Simulation summary

* tetragonal Ru-Ni-Al compound RuNiAl$_2$ [P4/mmm, tetragonal], at 6 GPa: PBE unit-cell parameter a 2.970 Å, c 5.672 Å, theoretical density 7.093 g/cc, mean distance to the closest neighbouring atom 2.532 Å
* orthorhombic TiCoSi (titanium cobalt silicide) [Pnma, orthorhombic], +1.5% uniaxial strain along [010]: PBE atomic volume 13.1 Å^3/atom
* monoclinic Si$_2$GeO$_6$ [C2, monoclinic], +0.8% biaxial strain in the (001) plane: B3LYP calculated bandgap energy 7.03 eV
* trigonal MgHg$_3$O$_4$ (magnesium mercury oxide) [P3m1, trigonal]: PBE formation energy per atom -0.91 eV per atom
* GaBP2 [R3m]: PBE calculated direct gap E$_g$,dir 0.786 eV
* tetragonal Gd$_3$In$_4$Si (gadolinium indium silicide) [I4/mcm, tetragonal]: PBE+U unit-cell parameter a 8.367 Å, c 11.71 Å
* trigonal GeSSe [P3m1, trigonal]: LDA wavenumber of the lowest-lying optical phonon at the Brillouin zone centre (negative if imaginary) 141.3 cm^-1
* rhombohedral Ta$_2$NbN$_3$ (tantalum niobium nitride) [R32, rhombohedral]: SevenNet-l3i5 (machine-learned potential) wavenumber of the lowest-lying optical phonon at the Brillouin zone centre (negative if imaginary) 152.3 cm^-1
* monoclinic SnTiReTe$_6$ (tin titanium rhenium telluride) [Cm, monoclinic]: PET-OMat-S (machine-learned potential) atomic volume 32.1 Å^3/atom
* MgCd2HgTe4 [Cm], +2.4% uniaxial strain along [001], other dimensions held: HSE06+D3(BJ) calculated bandgap energy 1.41 eV
* tetragonal HfTaN$_2$ (hafnium tantalum nitride) [P4/mmm, tetragonal]: PBEsol electronic DOS in a window of about ±0.2 eV centered on the Fermi energy 0.385 states/eV per atom, mean Fermi velocity ⟨v$_F$⟩ 9.414 10⁵ m/s
* orthorhombic Ni-Cu compound NiCu$_3$ [Cmmm, orthorhombic], at 1.5 GPa: r2SCAN electronic DOS in a window of about ±0.2 eV centered on the Fermi energy 0.479 states/eV per atom, mean Fermi velocity ⟨v$_F$⟩ 5.817 10⁵ m/s
* hexagonal Sr-Pd-Cd compound Sr$_2$Pd$_5$Cd$_5$ [P$\bar{6}$m2, hexagonal]: PBE formation energy per atom -0.42 eV per atom
* monoclinic SnC$_3$O$_8$ [C2, monoclinic]: PBE (remark: doubtful: it includes the strain energy of another functional's geometry) formation energy per atom -0.94 eV per atom
* Pd: AM05 bulk modulus K 211 GPa [measured: bulk modulus 176 GPa (cast)]
* wurtzite AlAs: PBE+D3(BJ) longitudinal sound velocity v$_l$ (polycrystalline) 5.810 km s⁻¹, speed of sound (shear waves, polycrystal) 3.271 km s⁻¹, Debye characteristic temperature from elastic data 382.0 K [measured: AlAs (F-43m): longitudinal speed of sound 5.7 km/s (approximate, derived from GaAs/AlAs superlattice line frequencies with elastic model, along growth axis, Raman folded acoustic phonons); AlAs (cubic, F-43m): Debye temperature 417 K (300 K)]
* monoclinic YSc$_6$AlN$_8$ (yttrium scandium aluminum nitride) [C2/m, monoclinic]: PET-OMat-S (machine-learned potential) bulk modulus K 189 GPa
* rhombohedral Ti$_3$Nb$_2$CN$_4$ [R3m, rhombohedral], -1% uniaxial strain along [0001]: PBEsol atomic volume 9.9 Å^3/atom
* cubic perovskite SrZrO$_3$: PBE VRH shear modulus G 89.80 GPa, VRH Young's modulus 225.4 GPa, c$_{11}$ 313.2 GPa, c$_{12}$ 73.36 GPa, c$_{44}$ 73.89 GPa [measured: SrZrO3 (perovskite, Pnma): Young's modulus 170 GPa]
* monoclinic HfO$_2$ [P2$_1$/c, monoclinic]: PBE wavenumber of the lowest-lying optical phonon at the Brillouin zone centre (negative if imaginary) 109.5 cm^-1, one-third of the trace of the high-frequency dielectric tensor 4.805, static refractive index n(0) averaged over directions 2.192 [measured: HfO2 (monoclinic, P21/c): refractive index 2.03 (film, at 550 nm, spectroscopic ellipsometry); HfO2 (phase not stated): electronic permittivity 4 (refractive index squared)]
* monoclinic Y$_2$GeSiO$_7$ [Cm, monoclinic], -0.5% uniaxial strain along [001]: HSE06@PBE calculated direct gap E$_g$,dir 6.164 eV
* TiSiC2 [P3m1]: PBE (remark: doubtful) one-third of the trace of the high-frequency dielectric tensor 13.87
* monoclinic Ga$_5$AlSb$_6$ (gallium aluminum antimonide) [Cm, monoclinic]: PET-OMat-S (machine-learned potential) atomic volume 30.1 Å^3/atom
* HfGeSi2O8 [P3m1], at 3 GPa: PBE calculated bandgap energy 3.96 eV
* Cu2Hg2N [P4/mmm]: PBEsol (remark: doubtful: it relaxed to a cell whose proportions differ from the given one's by over 8%) electronic DOS in a window of about ±0.2 eV centered on the Fermi energy 0.308 states/eV per atom
* trigonal Zr$_3$CN$_2$ [P$\bar{3}$m1, trigonal]: SevenNet-l3i5 (machine-learned potential) atomic volume 12.6 Å^3/atom
* cubic Ir-Co-Cu-Al compound IrCoCuAl [F$\bar{4}$3m, cubic]: PBE wavenumber of the lowest-lying optical phonon at the Brillouin zone centre (negative if imaginary) 155.2 cm^-1
* trigonal Ir-Ni-Cu compound IrNiCu [P3m1, trigonal]: PBE atomic volume 12.8 Å^3/atom
* La3TiAl2O9 [P4/mmm]: PBEsol electronic DOS in a window of about ±0.4 eV centered on the Fermi energy 0.191 states/eV per atom, spin polarisation of the electronic states near the Fermi level 25.76 %
* Sn3Zn3As4 [P-42m], at 1 GPa: PET-OMat-S (machine-learned potential) atomic volume 25.9 Å^3/atom
* trigonal SnSi$_2$ (tin silicide) [P$\bar{3}$m1, trigonal]: LDA atomic volume 23.3 Å^3/atom
* monoclinic Na$_3$LiNb$_4$O$_{12}$ (sodium lithium niobium oxide) [C2, monoclinic], -1.5% biaxial strain in the (001) plane: PBEsol calculated bandgap energy 3.83 eV